Computed values

With GW (G₀W₀@LDA), we obtain for rocksalt FNa ((001) biaxial strain, ε = -1.6%) a calculated smallest direct gap of 11.25 eV. Measurements on unstrained FNa (Fm-3m) find a band gap of 11.5 eV (approximate).

Calculations on AlCuNb (Imma, #74) with DFT (r2SCAN) (remark: doubtful: two programs disagree under PBEsol) yield a density of states within about 0.2 eV of the Fermi level of 0.485 states/eV per atom.

With r2SCAN+D3(BJ)+SOC, we obtain for orthorhombic In2O12W3 a volume of 18.3 Å³/atom. In the lab, In2O12W3 (Pbcn) shows a volume of 18.38 Å³/atom (diffraction).

With DFT (LDA), we obtain for MoS8Ti2V (Pmm2, #25) (remark: doubtful: it includes the strain energy of another functional's geometry) a formation energy of -1.17 eV/atom.

Calculations on ZrRuCoMg (F-43m) with DFT (r2SCAN) yield a transverse speed of sound in a polycrystal of 3.036 km/s and an elastic Debye temperature of 407.0 K.

Calculations on C8H6O2 (P21/c, #14) with HSE06+D3(BJ) (remark: doubtful: the cell may not be fully relaxed) yield a bulk modulus of 7 GPa.

With PET-OMAD-S (machine-learned potential), we obtain for AlBa4Zn3 (Pmm2, #25) a formation energy of -0.14 eV/atom.

With DFT (r2SCAN), we obtain for Cr2FeCo9N3 (P-3m1) a density of states within about 0.4 eV of the Fermi level of 0.544 states/eV per atom, a spin polarisation near the Fermi level of 17.75 % and a largest spin moment on one atom of 3.387 μB.